Simulation summary

[PW91] Ta2Se8I (I422) (remark: doubtful: it includes the strain energy of another functional's geometry): formation energy = -0.6 eV/atom
[PBE] WZr2TiSi4 (Pm), with the lattice vectors of HfZr2TiSi4: mean distance to the nearest neighbour = 2.575 Å, mean distance from the W site to its 7 nearest neighbours = 2.684 Å
[PBE] PtAu (P4/mmm): density of states within about 0.2 eV of the Fermi level = 0.812 states/eV per atom, shear modulus (Hill average) = 32.84 GPa, Young's modulus (Hill average) = 93.11 GPa, elastic constant C11 = 261.0 GPa, elastic constant C12 = 145.1 GPa, elastic constant C13 = 168.5 GPa
[MACE-MPA-0 (machine-learned potential)] Al2CS (P3m1), -2.4% (11-20) biaxial strain: volume = 15 Å³/atom
[r2SCAN] hexagonal CdTe: volume = 35 Å³/atom; vs expt.: CdTe (F-43m): volume 34.01 Å³/atom (diffraction)
[PBE] K2NaCl3 (I4/mmm), -3% biaxial strain in the (001) plane: lattice constant a = 4.250 Å, lattice constant c = 18.53 Å, density = 2.059 g/cm³, mean distance to the nearest neighbour = 2.973 Å, shortest distance from Na to its first shell of neighbours = 2.938 Å, longest distance from Na to its first shell of neighbours = 3.005 Å
[PBEsol] Pb2FeBiO6 (P4/mmm): formation energy = -1.0 eV/atom
[PBE+D3(BJ)] InGaSSe (P-3m1), +2.4% (0001) biaxial strain: strain normal to the (0001) plane = -1.584 %
[bond-order (force field)] CdZnTe2 (P3m1): volume = 31 Å³/atom
[PBEsol] CdHgTe2 (P3m1), -1% (0001) biaxial strain (remark: without LO-TO splitting): highest zone-center phonon frequency = 147 cm-1
[optB86b-vdW] CSi3 (R3m), +2.4% biaxial strain in the (0001) plane: density of states within about 0.2 eV of the Fermi level = 0.157 states/eV per atom, mean Fermi velocity = 5.145 10⁵ m/s
[optB88-vdW] YGaAlN3 (I4mm): calculated smallest direct gap = 0.763 eV